| crystal | symmetry | system | measured | functional | result |
|---|---|---|---|---|---|
| CdI2-type NiO2 | - | - | - | HSE12s | calculated largest spacing between adjacent energy levels near the Fermi level 2.593 eV; calculated HOMO-LUMO gap 2.593 eV |
| orthorhombic Al3GaIn3As7 | Imm2, orthorhombic | neutral arsenic monovacancy (site 3 of 7), 28-atom cell, from the pure elements | - | PBEsol | formation energy E_f 2.7 eV |
| orthorhombic WSSe | Pmma, orthorhombic | isolated sheet, 4 layers | WSSe (P3m1): optical gap 1.89 eV (film, 1 layer, 4 K, reflectance contrast and photoluminescence) | HSE12s | calculated VBM–CBM gap 1.5 eV |
| Mg2NbRh4In | P4/mmm | - | - | r²SCAN+SOC | density of states within about 0.4 eV of the Fermi energy 0.308 states/eV per atom |